First-principles data

- monoclinic rubidium trimolybdate (C2/c, no. 15): r2SCAN volume per atom 17.6 Å³/atom
- La3Zn4Si4 (Immm): r2SCAN+rVV10 density ρ 5.88 g/cm^3, formation energy with respect to competing phases 5 meV per atom, atomization energy per atom 4.17 eV atom⁻¹, Fermi-level density of states 0.34 per eV per atom
- tetragonal K₅Br₄Cl (I4/m, no. 87): r2SCAN+rVV10 density ρ 2.69 g/cm^3, formation energy with respect to competing phases 3 meV per atom, atomization energy per atom 3.22 eV atom⁻¹
- orthorhombic WPt₁₅Se₁₆ (Fmm2, no. 42): r2SCAN modulus of elasticity in shear 24 GPa, Young's modulus E 66 GPa
- hexagonal Co₃Zn₂O₈ (10-10) (P6₃mc, no. 186): RPBE DFT (RPBE) adsorption energy for H* -2.02 eV
- orthorhombic WBiO₄ (Cmcm, no. 63): r2SCAN+rVV10 volume per atom 13.5 Å³/atom
- cubic Ni₃Zr₃N (Fd-3m, no. 227): r2SCAN volume per atom 14.2 Å³/atom
- cubic Zn₃Ta (221) (Pm-3m, no. 221): r2SCAN work function φ 4.25 eV
- Co8Ga (I4/mmm): r2SCAN total magnetic moment per atom 1.55 μB per atom
- rhombohedral Ti₆ZnN₄ (R-3m, no. 166): r2SCAN volume per atom 11.5 Å³/atom
- orthorhombic FeMnP₂ (110) (Pmc2₁, no. 26): r2SCAN surface energy 1.33 J/m2
- orthorhombic NiBaO₂ (Cmcm, no. 63), B interstitial (Bᵢ): r2SCAN+U Eb of one added B atom 0.46 eV, ΔV on adding one B atom 16.3 Å³, difference in total cell magnetic moment (with minus without one interstitial B atom) 3 μB
- A15 V3Ir (Pm-3n): r2SCAN+rVV10 total magnetic moment per atom 0.00 μB per atom
- monoclinic ZnRu₄₇Co₁₆ (Cm, no. 8): r2SCAN modulus of elasticity in shear 154 GPa, Young's modulus E 391 GPa
- PbFCl-type lanthanum fluorosulfide: r2SCAN+rVV10 volume per atom 18.9 Å³/atom [experiment: volume 18.96 Å³/atom (diffraction)]
- orthorhombic HgSiN₂ (Pna2₁, no. 33): HSE06 smallest vertical energy difference, up to 5 eV, between the electron band and the next band near the conduction band edge in HSE06 2.20 eV